* Sn₂Ag₄Se₃STe₂ (P1, #1): DFT (PBEsol) min. optical phonon freq. at Γ (imag. as negative) 21.05 1/cm
* InGa3N4 (P-43m): DFT (PBEsol) average lattice thermal conductivity at 300 K 86.43 W/(m K), average κL at 300 K (isotopically pure) 96.91 W/(m K); vs expt.: In0.25Ga0.75N (alloy, P63mc): thermal conductivity = 2.8 W/(m K) (film, 608 nm, 295 K, time-domain thermoreflectance)
* NaRb₂P (P6₃/mmc, #194): DFT (PBEsol) V/N 33.0 A^3/atom
* monoclinic gallium(II) telluride, +4.5% [010] uniaxial strain: PET-OMat-S+D3(BJ) (machine-learned potential) (remark: without LO-TO splitting) highest Γ-point phonon frequency 273 1/cm; vs expt.: unstrained GaTe (C2/m): highest zone-centre phonon = 284 cm⁻¹ (Raman scattering)